Formula, Space group, System, Method, Result, experimental value
thallium cadmium indium bromide TlCdInBr6, No. 149, -, hybrid DFT (HSE06), lattice constant a 7.103 Å; lattice constant c 7.407 Å; density 4.674 g/cm³; mean distance to the nearest neighbour 2.783 Å; shortest distance between two atoms 2.697 Å, -
zirconium ruthenium telluride Zr6RuTe2, No. 157, "Cl at the Te position (ClTe), 1 in every 6 substituted", DFT (r2SCAN), lattice constant a 7.848 Å; lattice constant c 3.610 Å; mean distance from the doped site to its 9 nearest neighbours 2.983 Å; change in volume per atom -1.325 %, -
intermetallic V13Pd3, No. 38, -, DFT (r2SCAN), lattice constant a 6.027 Å; lattice constant b 8.517 Å; lattice constant c 8.395 Å, -
Ag2ZnSiO4, No. 7, "Mg at the Si position (MgSi), 1 in every 4 substituted", DFT (r2SCAN), lattice constant a 5.449 Å; lattice constant b 5.476 Å; lattice constant c 8.963 Å; mean distance from the doped site to its 4 nearest neighbours 1.931 Å; change in volume per atom 0.694 %, -
rhombohedral BaBiO3, -, "Zr at the Bi position (ZrBi) (site 1 of 2), 1 in every 8 substituted", DFT (r2SCAN), lattice constant a 6.157 Å; lattice constant c 14.95 Å; mean distance from the doped site to its 6 nearest neighbours 2.108 Å; change in volume per atom -1.340 %, -
intermetallic La5Ir2Sn, No. 69, "Bi at the Sn position (BiSn), 1 in every 4 substituted", DFT (r2SCAN), lattice constant a 11.52 Å; lattice constant b 11.54 Å; lattice constant c 14.15 Å; mean distance from the doped site to its 10 nearest neighbours 3.527 Å; change in volume per atom 0.452 %, -
Ba3CoTa2O9, P-3m1, -, DFT (r2SCAN), lattice constant a 5.771 Å; lattice constant c 7.112 Å, "a = 5.775, c = 7.091 Å (hexagonal (trigonal) triple perovskite, 300 K, powder XRD)"
intermetallic BaMg, -, "thin film exposing the (101) face, around 12 Å in thickness", DFT (PBEsol), lattice constant a 4.295 Å; lattice constant b 6.045 Å; mean distance to the nearest neighbour 3.557 Å; height between the outermost atoms 9.422 Å, -
CrSbSe3, No. 62, -, DFT (r2SCAN), lattice constant a 9.370 Å; lattice constant b 3.817 Å; lattice constant c 13.56 Å, -
tantalum chromium nitride TaCrN, No. 157, "O at the N position (ON) (site 2 of 2), 1 in every 9 substituted", DFT (r2SCAN), lattice constant a 5.092 Å; lattice constant c 4.597 Å; mean distance from the doped site to its 6 nearest neighbours 2.124 Å; change in volume per atom 0.143 %, -
magnesium yttrium silicide Mg2YSi2, No. 10, "As at the Si position (AsSi), 1 in every 12 substituted", DFT (r2SCAN), lattice constant a 4.183 Å; lattice constant b 4.174 Å; lattice constant c 5.765 Å; mean distance from the doped site to its nearest neighbour 2.341 Å; change in volume per atom 0.201 %, -
magnesium mercury telluride MgHg2Te3, No. 156, -, DFT (r2SCAN), lattice constant a 4.632 Å; lattice constant c 22.55 Å, -